Simulation summary

Task: estimate the r²SCAN result for Rh$_{2}$CoAl in Fm-3m.
Answer: largest atomic magnetic moment 2.20 μB, saturation magnetisation μ_0M_s 0.67 T, absolute value of the spin polarization at E$_{F}$ 87 % and FM stabilisation energy against the most favourable competing order 71 meV per magnetic atom

Task: estimate the r²SCAN result for W3Mn2 in P4/mmm.
Answer: largest atomic magnetic moment 2.46 μB, saturation magnetisation μ_0M_s 0.47 T, absolute value of the spin polarization at E$_{F}$ 59 % and FM stabilisation energy against the most favourable competing order 25 meV per magnetic atom

Q: What does r²SCAN give for Sr4Cu3Mn2O4S4 in Ibam (remark: the magnetic order is undecided)?
A: The largest atomic magnetic moment is 3.62 μB, the saturation magnetisation μ_0M_s is 0.00 T, the absolute value of the spin polarization at E$_{F}$ is 0.00 % and the FM stabilisation energy against the most favourable competing order is -3 meV per magnetic atom.

Task: estimate the r²SCAN result for Cr$_{3}$Se$_{8}$ in R-3.
Answer: largest atomic magnetic moment 2.84 μB, saturation magnetisation μ_0M_s 0.41 T, absolute value of the spin polarization at E$_{F}$ 13 % and FM stabilisation energy against the most favourable competing order 36 meV per magnetic atom

Task: estimate the r²SCAN+rVV10 result for VSCl in C2/m.
Answer: largest atomic magnetic moment 1.72 μB, saturation magnetisation μ_0M_s 0.39 T and FM stabilisation energy against the most favourable competing order 2 meV per magnetic atom

Task: estimate the r²SCAN result for Rb$_{5}$Sb$_{2}$P$_{2}$ in C2/m.
Answer: largest atomic magnetic moment 0.10 μB, saturation magnetisation μ_0M_s 0.00 T and FM stabilisation energy against the most favourable competing order -15 meV per magnetic atom

Q: What does r²SCAN+rVV10 give for ZrMnSi in Pnma?
A: The largest atomic magnetic moment is 3.20 μB, the saturation magnetisation μ_0M_s is 0.00 T, the absolute value of the spin polarization at E$_{F}$ is 0.00 % and the FM stabilisation energy against the most favourable competing order is -74 meV per magnetic atom.

Task: estimate the r²SCAN result for GdSF in P4/nmm.
Answer: largest atomic magnetic moment 6.92 μB, saturation magnetisation μ_0M_s 0.00 T and FM stabilisation energy against the most favourable competing order -1 meV per magnetic atom

Task: estimate the r²SCAN result for α-Ni$_{2}$SiO$_{4}$.
Answer: largest atomic magnetic moment 1.67 μB, saturation magnetisation μ_0M_s 0.00 T and FM stabilisation energy against the most favourable competing order -7 meV per magnetic atom
As measured, it has an ordered moment of 2.08 μB (for Ni, the larger of two sites' moments, at 2 K, by neutron diffraction, on a powder).

Task: estimate the HSE result for NdMoO$_{4}$ in C2/c (remark: 4f moments left out).
Answer: largest atomic magnetic moment 0.46 μB, saturation magnetisation μ_0M_s 0.00 T and FM stabilisation energy against the most favourable competing order -4 meV per magnetic atom

Task: estimate the r²SCAN result for Mg$_{2}$CoNb$_{2}$O$_{8}$ in C2/c (remark: the magnetic order is undecided).
Answer: largest atomic magnetic moment 2.55 μB, saturation magnetisation μ_0M_s 0.24 T and FM stabilisation energy against the most favourable competing order 0.0 meV per magnetic atom

Task: estimate the r²SCAN result for Y$_{5}$Pd$_{2}$ in C2/c (remark: the magnetic order is undecided).
Answer: largest atomic magnetic moment 0.03 μB, saturation magnetisation μ_0M_s 0.02 T, absolute value of the spin polarization at E$_{F}$ 13 % and FM stabilisation energy against the most favourable competing order 3 meV per magnetic atom

Task: estimate the OFR2 result for Mn in Im-3m.
Answer: largest atomic magnetic moment 1.46 μB, saturation magnetisation μ_0M_s 0.00 T, absolute value of the spin polarization at E$_{F}$ 0.00 % and FM stabilisation energy against the most favourable competing order -44 meV per magnetic atom
Experimentally, Mn (I-43m) has an ordered moment of 0.6 μB (for Mn).

Q: What does r²SCAN give for double perovskite Ba$_{2}$MnMoO$_{6}$ in Fm-3m?
A: The largest atomic magnetic moment is 4.13 μB, the saturation magnetisation μ_0M_s is 0.00 T and the FM stabilisation energy against the most favourable competing order is -23 meV per magnetic atom.
In experiments on Ba2MnMoO6 (Fm-3m), the ordered moment is 4.04 μB (cubic rock-salt-ordered double perovskite, powder, for Mn, neutron diffraction).

Q: What does r²SCAN give for ZrMoMn in Imma?
A: The largest atomic magnetic moment is 2.76 μB, the saturation magnetisation μ_0M_s is 0.00 T, the absolute value of the spin polarization at E$_{F}$ is 0.00 % and the FM stabilisation energy against the most favourable competing order is -73 meV per magnetic atom.

Q: What does r²SCAN+rVV10 give for VSiO3 in C2/c?
A: The largest atomic magnetic moment is 2.19 μB, the saturation magnetisation μ_0M_s is 0.00 T and the FM stabilisation energy against the most favourable competing order is -203 meV per magnetic atom.

Q: What does r²SCAN+U give for BiNiIO$_{6}$ in P-31c?
A: The largest atomic magnetic moment is 1.70 μB, the saturation magnetisation μ_0M_s is 0.00 T and the FM stabilisation energy against the most favourable competing order is -2 meV per magnetic atom.

Q: What does r²SCAN+U give for Ag2CuTiO4 in P2/m?
A: The largest atomic magnetic moment is 0.69 μB, the saturation magnetisation μ_0M_s is 0.00 T and the FM stabilisation energy against the most favourable competing order is -2 meV per magnetic atom.

Task: estimate the r²SCAN result for TmMn$_{6}$Si$_{6}$ in P6/mmm (remark: 4f moments left out).
Answer: largest atomic magnetic moment 2.23 μB, saturation magnetisation μ_0M_s 0.00 T, absolute value of the spin polarization at E$_{F}$ 0.00 % and FM stabilisation energy against the most favourable competing order -15 meV per magnetic atom

Task: estimate the r²SCAN result for Al$_{2}$Ir$_{2}$O$_{7}$ in I-4m2 (remark: the magnetic order is undecided).
Answer: largest atomic magnetic moment 0.45 μB, saturation magnetisation μ_0M_s 0.21 T, absolute value of the spin polarization at E$_{F}$ 97 % and FM stabilisation energy against the most favourable competing order 4 meV per magnetic atom

Q: What does r²SCAN give for Y2Fe3Al in R-3m?
A: The largest atomic magnetic moment is 2.59 μB, the saturation magnetisation μ_0M_s is 0.00 T, the absolute value of the spin polarization at E$_{F}$ is 0.00 % and the FM stabilisation energy against the most favourable competing order is -83 meV per magnetic atom.

Task: estimate the r²SCAN result for CoIn in P6/mmm.
Answer: largest atomic magnetic moment 1.72 μB, saturation magnetisation μ_0M_s 0.52 T, absolute value of the spin polarization at E$_{F}$ 54 % and FM stabilisation energy against the most favourable competing order 8 meV per magnetic atom

Task: estimate the r²SCAN result for UNi$_{4}$Pt in F-43m.
Answer: largest atomic magnetic moment 0.80 μB, saturation magnetisation μ_0M_s 0.02 T and absolute value of the spin polarization at E$_{F}$ 67 %

Task: estimate the r²SCAN+rVV10 result for Ca$_{4}$Fe$_{9}$O$_{17}$ in C2.
Answer: largest atomic magnetic moment 3.82 μB, saturation magnetisation μ_0M_s 0.47 T, absolute value of the spin polarization at E$_{F}$ 100 % and FM stabilisation energy against the most favourable competing order -155 meV per magnetic atom

Task: estimate the r²SCAN result for Ni$_{2}$Ru in Immm.
Answer: largest atomic magnetic moment 0.87 μB, saturation magnetisation μ_0M_s 0.68 T, absolute value of the spin polarization at E$_{F}$ 14 % and FM stabilisation energy against the most favourable competing order 24 meV per magnetic atom

Q: What does r²SCAN give for Mn2Ga3 in I4/mmm?
A: The largest atomic magnetic moment is 3.29 μB, the saturation magnetisation μ_0M_s is 0.00 T, the absolute value of the spin polarization at E$_{F}$ is 0.00 % and the FM stabilisation energy against the most favourable competing order is -35 meV per magnetic atom.

Q: What does r²SCAN+U give for Na$_{5}$Cu$_{3}$HAs$_{4}$O$_{16}$ in P-1?
A: The largest atomic magnetic moment is 0.74 μB, the saturation magnetisation μ_0M_s is 0.00 T and the FM stabilisation energy against the most favourable competing order is -8 meV per magnetic atom.

Task: estimate the r²SCAN+U result for FeTiO3 in P-1.
Answer: largest atomic magnetic moment 3.42 μB, saturation magnetisation μ_0M_s 0.00 T and FM stabilisation energy against the most favourable competing order -3 meV per magnetic atom
Experimentally, FeTiO3 (R-3) has an ordered moment of 4 μB (for Fe, approximate, neutron diffraction).

Task: estimate the r²SCAN result for Ni$_{2}$GaO$_{4}$ in Fd-3m.
Answer: largest atomic magnetic moment 1.33 μB, saturation magnetisation μ_0M_s 0.51 T, absolute value of the spin polarization at E$_{F}$ 100 % and FM stabilisation energy against the most favourable competing order 8 meV per magnetic atom

Q: What does r²SCAN+D4 give for Ti$_{3}$Te$_{2}$ in I4/mmm?
A: The largest atomic magnetic moment is 0.95 μB, the saturation magnetisation μ_0M_s is 0.00 T, the absolute value of the spin polarization at E$_{F}$ is 0.00 % and the FM stabilisation energy against the most favourable competing order is -48 meV per magnetic atom.

Q: What does r²SCAN+U give for Pr$_{2}$NiMnO$_{6}$ in P2$_{1}$/c (remark: 4f moments left out)?
A: The largest atomic magnetic moment is 2.74 μB, the saturation magnetisation μ_0M_s is 0.50 T and the FM stabilisation energy against the most favourable competing order is 29 meV per magnetic atom.
Experiment gives Pr2NiMnO6 (P21/c) a saturation moment per atom of 0.548 μB (polycrystal, 5 K, magnetisation to 5 T).

Task: estimate the r²SCAN result for GdFe$_{5}$Si$_{3}$ in P4/mmm.
Answer: largest atomic magnetic moment 7.13 μB, saturation magnetisation μ_0M_s 0.45 T, absolute value of the spin polarization at E$_{F}$ 25 % and FM stabilisation energy against the most favourable competing order -13 meV per magnetic atom